SbAsSSeI2 (No. 4), 2 + 2 superlattice
functional: HSE06@PBE
theoretical bandgap energy: 1.95 eV

Zn2SeS (P3m1), 4 + 4 superlattice
functional: GLLB-SC
electron effective mass: 0.16 m₀

Sb2SSeTe, freestanding sheet, two layers, parallel, Te over Sb
functional: PBE+D3
remark: doubtful
conduction band minimum below the vacuum level: 5.54 eV

BeBr2 (Ibam)
functional: r2SCAN+rVV10
polycrystalline shear modulus in the Voigt-Reuss-Hill approximation: 7.70 GPa
VRH Young's modulus: 19.04 GPa
ν (Hill average): 0.237

VS2 (vanadium disulfide), freestanding sheet, two layers, turned 180°, S over a hollow
functional: PBEsol
magnetization M: 0.19 μB per atom

Cd2Hg2Zn2Se3S3 (No. 7), 2 + 2 superlattice
functional: PBEsol
remark: doubtful: the gap is so narrow that the bands may be inverted
electron effective mass: 0.04 m₀

FeCoPtNi (No. 47)
functional: PW91
magnetization M: 1.38 μB per atom
experiment: Fe0.25Co0.25Ni0.25Pt0.25 (alloy, Fm-3m): saturation moment per atom = 1.456 μB (50 K, isothermal magnetization curve)

Cu2MnSnSe2S2 (No. 42), 1 + 1 superlattice
functional: PET-OMat-S (machine-learned potential)
enthalpy of formation: -0.38 eV atom⁻¹

Pd2SiGe (P21/c), 2 + 2 superlattice
functional: r2SCAN
volume per atom: 15.5 Å^3/atom

YAuSn (No. 186)
functional: r2SCAN
volume per atom: 23.5 Å^3/atom
experiment: volume = 22.87 Å³/atom (diffraction)

CsAgO (Cmcm)
functional: PBEsol
volume per atom: 29.2 Å^3/atom
experiment: CsAgO (I4/m): volume = 27.01 Å³/atom (diffraction)

NaAgSe (No. 123), 2 + 2 superlattice
functional: PBEsol
enthalpy of formation: -0.50 eV atom⁻¹

In2AlGaO6 (No. 187), 1 + 1 superlattice
functional: SevenNet-l3i5+D3(BJ) (machine-learned potential)
polycrystalline shear modulus in the Voigt-Reuss-Hill approximation: 77.41 GPa
VRH Young's modulus: 202.8 GPa
maximum zone-centre phonon frequency ω_max of the modelled cell: 691.7 1/cm
ν (Hill average): 0.310
speed of sound (longitudinal, polycrystalline): 6.763 km s⁻¹
transverse sound velocity v_t of the polycrystalline aggregate: 3.551 km s⁻¹

InAlO3 (Cm)
functional: PBEsol
electron effective mass: 0.27 m₀

Sn6SiGe (P-4m2), 1 + 1 superlattice
functional: PET-MAD-S 1.6 (machine-learned potential)
c44: 28.85 GPa
ν (Hill average): 0.293
calculated Vickers hardness (empirical relation): 3.296 GPa
speed of sound (longitudinal, polycrystalline): 3.748 km s⁻¹
transverse sound velocity v_t of the polycrystalline aggregate: 2.027 km s⁻¹
θ_D^el: 212.7 K

Pt4GeSi3 (Pm)
functional: PBEsol
volume per atom: 15.2 Å^3/atom